DFT results

Compound, Symmetry, Case, Functional, Result, expt.
orthorhombic MgCuZn, #74, -, DFT (r2SCAN), net magnetic moment 0.00 μB/atom, -
cubic Sc2O3, #206, -, hybrid DFT (HSE06), volume 11.9 Å³/atom, volume = 11.96 Å³/atom (diffraction)
wolframite InTaO4, P2/c, -, DFT (r2SCAN), density 8.23 g/cm³; energy above competing phases -58 meV/atom; cohesive energy 6.25 eV/atom, -
rhombohedral Ba3Er4O9, #155, -, "r2SCANh, of the electrons alone, at long wavelengths", birefringence 0.030; refractive index 1.935, -
perovskite CdHfO3, -, -, Boltzmann equation in r2SCAN, "share of the lattice thermal conductivity that is tunnelling between modes at 300 K by the Boltzmann equation in r2SCAN 14.78 %; ratio of the lattice thermal conductivity in r2SCAN at 300 K in the best direction to that in the worst 1.05; lattice thermal conductivity in r2SCAN at 300 K in the worst direction 3.55 W/(m K); mean width of the phonons, as a share of their frequency, in r2SCAN at 300 K 3.2 %; mean lattice thermal conductivity at 300 K by the Boltzmann equation in r2SCAN 3.62 W/(m K)", -
tetragonal ThOs2Ge2, #139, (105) face, r2SCAN+rVV10, surface energy 1.83 J/m2, -
hexagonal Ta2PdAl3, #194, -, "Meep, on r2SCAN", contrast of the mask's dense lines 95.3 %; mask's difference in best focus between two pitches 5.5 nm, -
La2Sc2Ga2O, I4/mmm, -, DFT (r2SCAN), formation energy -1.44 eV/atom, -